Computed values

[DFT-r2SCAN] cubic Sc-Y-Os-Mg compound ScYOsMg (space group F-43m): theoretical band gap = 0.0 eV
[GW (G₀W₀@PBE)] marcasite-type FeP2 (space group Pnnm), +4.5% biaxial strain in the (001) plane: theoretical band gap = 0.3 eV; vs experiment: unstrained FeP2 (Pnnm): band gap 0.37 eV
[rev-vdW-DF2] trigonal TiTa2Nb3N6 (titanium tantalum niobium nitride) (space group P3m1), ε_biax = -1.6% in the (0001) plane: theoretical band gap = 0.0 eV
[DFT-PBE] GaAl7N8 (space group Pm): theoretical band gap = 3.7 eV
[DFT-r2SCAN] tetragonal Y2Sc2InN5 (yttrium scandium indium nitride) (space group I4mm), ε_biax = -2% in the (001) plane: theoretical band gap = 0.7 eV
[HSE06@PBE] cubic BaSeO4 (barium selenate) (space group F-43m), under an applied pressure of 7.5 GPa: theoretical band gap = 5.4 eV
[HSE06@PBE] hexagonal RbCl (rubidium chloride) (space group P63/mmc): theoretical band gap = 5.9 eV; vs experiment: RbCl (Fm-3m): band gap 8.5 eV
[mBJ] monoclinic ordered Sn0.25Si0.75O2 (space group C2), ε_biax = -3.6% in the (001) plane: theoretical band gap = 5.6 eV
[HSE06@PBE] rock-salt magnesium oxide, under biaxial strain of +2.4% in the (111) plane, other dimensions fixed: theoretical band gap = 5.7 eV; vs experiment: unstrained MgO (rock-salt, Fm-3m): band gap 8.0 eV (approximate value)
[HSE06@PBE] tetragonal ordered Sn0.125Ge0.125Si0.75 (space group P-42m): theoretical band gap = 0.7 eV
[HSE06@PBE] trigonal ZnS (zinc sulphide) (space group P3m1), ε_biax = -3.6% in the (0001) plane: theoretical band gap = 3.3 eV; vs experiment: unstrained ZnS (sphalerite, F-43m): band gap 3.6 eV
[DFT-r2SCAN] HfNb2CN2 (space group P3m1), +2% biaxial strain in the (11-20) plane, other dimensions held: theoretical band gap = 0.0 eV
[rSCAN] orthorhombic InGaAlP3 (indium gallium aluminum phosphide) (space group Imm2): theoretical band gap = 1.8 eV
[GW (G₀W₀@PBE)] LaScO3 (space group P3m1): theoretical band gap = 5.4 eV; vs experiment: LaScO3 (Pnma): band gap 6.0 eV (onset of optical conductivity)
[DFT-HSE06] β-HgS (space group F-43m): theoretical band gap = 0.3 eV; vs experiment: HgS (F-43m): optical gap 0.54 eV (film, absorption edge from transmission and reflection)
[DFT-HSE06] CsPbClI2 (space group Pmmm), at 3 GPa: theoretical band gap = 2.9 eV
[GW (G₀W₀@PBE)] cubic ordered Mg0.75Zn0.25O (space group Pm-3m): theoretical band gap = 4.5 eV
[DFT-r2SCAN] orthorhombic BaSrCuO3 (barium strontium copper oxide) (space group Imm2): theoretical band gap = 0.0 eV
[optB88-vdW] SnPtSe4 (tin platinum selenide), ultrathin sheet, in-plane strain: +1.5%, biaxial: theoretical band gap = 0.9 eV
[HSE06@PBE] monoclinic Sn5O6 (tin oxide) (space group P21/c): theoretical band gap = 2.2 eV
[HSE06+D3(BJ)-ATM] monoclinic SnGaScMgN4 (space group Pm), ε_biax = +2.4% in the (100) plane: theoretical band gap = 2.3 eV
[PBE+D3(BJ)] trigonal InB3N2P2 (space group P3m1), in the GaB3N2P2 lattice: theoretical band gap = 0.0 eV
[PBE+D3(BJ)] trigonal ordered In0.75Ga0.25Se0.75S0.25 (space group P3m1): theoretical band gap = 0.5 eV
[DFT-PBEsol] monoclinic sodium hydroxide, ε_biax = +2.25% in the (010) plane: theoretical band gap = 2.8 eV